r2SCAN run on InAl7As7P (space group Cm), +3% biaxial strain in the (100) plane (remark: doubtful) finished: conduction-band effective mass = 0.34 m_e
r2SCAN+D3(BJ) run on orthorhombic ZrHfSe₁₀ (space group Amm2, no. 38), (001)-plane biaxial strain: -1.2% finished: mean atomic volume = 25.6 A^3/atom
r2SCAN run on Mg2Ir3Ga (space group R-3m) finished: theoretical density = 11.95 g cm⁻³, average nearest-neighbor distance = 2.627 Å, lattice constant a = 5.338 Å, length of lattice vector c = 11.74 Å, average nearest-neighbor distance at the 6-coordinate Ir site = 2.610 Å
SevenNet-l3i5 (machine-learned potential) run on monoclinic Cu₆AgCo (space group P2/m, no. 10) (remark: without LO-TO splitting) finished: highest-frequency Γ mode without LO–TO splitting = 266 cm^-1
PET-OMat-S (machine-learned potential) run on PuCo2 (space group Fd-3m) (remark: doubtful: the cell is unstable against strain in DFT) finished: bulk modulus B0 = 84 GPa
MACE-MPA-0 (machine-learned potential) run on orthorhombic Sn₈AuAg (space group C222, no. 21) finished: ΔEf = -0.02 eV/atom
r2SCAN run on Hf4InGa (space group Cmmm) finished: theoretical density = 11.98 g cm⁻³, average nearest-neighbor distance = 2.973 Å, lattice constant a = 4.822 Å, unit-cell parameter b = 10.71 Å, length of lattice vector c = 4.826 Å, average nearest-neighbor distance at the 14-coordinate Ga site = 3.191 Å
GFN1-xTB (tight binding) run on CaF2-type NiSi₂, (001)-plane biaxial strain: +0.75% finished: mean atomic volume = 15.0 A^3/atom [experiment: unstrained NiSi2 (Fm-3m): volume 13.17 Å³/atom (diffraction)]
r2SCAN run on cubic RhMo₃ (space group Pm3̄n, no. 223) finished: theoretical density = 10.63 g cm⁻³, average nearest-neighbor distance = 2.554 Å, lattice constant a = 4.961 Å, average nearest-neighbor distance at the 12-coordinate Rh site = 2.773 Å
PBEsol run on Al5MoRh4 (space group P4/mmm) finished: elastic stiffness constant C13 = 151.5 GPa, elastic stiffness constant C33 = 294.8 GPa, elastic stiffness constant C44 = 125.0 GPa, largest on-site spin moment = 0.478 μB, ν_VRH = 0.305, longitudinal acoustic velocity (polycrystalline average) = 6.424 km s⁻¹
vdW-DF-cx run on monoclinic GaRuO₄ (space group P2₁/c, no. 14) finished: net spin moment = 0.10 Bohr magnetons per atom
r2SCAN+D3(BJ) run on Ga6TeSe2S3 (space group P3m1) finished: strong-absorption edge at α = 10 × 10⁴ cm⁻¹ = 3.115 eV, R(589 nm) = 25.02 %, 589 nm refractive index = 3.000, k (589 nm) = 0.056, 193 nm refractive index = 1.851, k (193 nm) = 2.345
MS0 run on trigonal Ta₂SrPb₃Se₉ (space group P3̄m1, no. 164) (remark: doubtful: it includes the strain energy of another functional's geometry) finished: ΔEf = -0.52 eV/atom
PBE0 run on layered LiCrO2 (space group R-3m), spins ferromagnetic finished: calculated band gap = 4.88 eV
rev-vdW-DF2 run on trigonal Pb₂Zr₃HfAs₂ (space group P3m1, no. 156) finished: density of states within about 0.4 eV of the Fermi energy = 0.666 states/eV per atom
r2SCAN run on AlInSe3 (space group R3m) finished: calculated band gap = 1.73 eV